Hf2FeCo6 (C2/m) by mBEEF => magnetic moment 1.1 μB/atom
NiTiO$_{3}$ (R3) by r2SCAN (remark: doubtful: two programs disagree under PBEsol) => magnetic moment 0.4 μB/atom; vs lab value: NiTiO3 (R-3): saturation moment per atom 0.446 μB (in a saturating field, 1.5 K, pulsed-field magnetisation)
FeMnCo2Ni8 (P-31m) by r2SCAN+rVV10 => magnetic moment 1.3 μB/atom
RbCrS$_{2}$O$_{8}$ (P$\bar{3}$) by LC-ωPBE => magnetic moment 0.2 μB/atom; vs lab value: saturation moment per atom 0.25 μB (powder, 1.8 K, magnetisation against field)
TaCoPtAl (F-43m) by PBEsol => magnetic moment 0.3 μB/atom
Co$_{5}$CuAl$_{4}$ (P4/mmm) by PBEsol => magnetic moment 0.1 μB/atom
Rb$_{2}$MgMnF$_{6}$ (Fm$\bar{3}$m), in the ferromagnetic phase by WC => magnetic moment 0.5 μB/atom
SnVF$_{5}$ (Immm), alternating spin-up and spin-down (110) planes by HSE06 => magnetic moment 0.0 μB/atom
EuCu$_{2}$Al$_{3}$ (P6/mmm) by PBEsol => magnetic moment 1.1 μB/atom
TiTa$_{2}$Se$_{4}$ (C2/m) by LDA => magnetic moment 0.1 μB/atom
Fe5CoPd6 (Immm) by PBEsol => magnetic moment 1.5 μB/atom
HfV$_{2}$Te$_{4}$ (Cm) by PBEsol => magnetic moment 0.0 μB/atom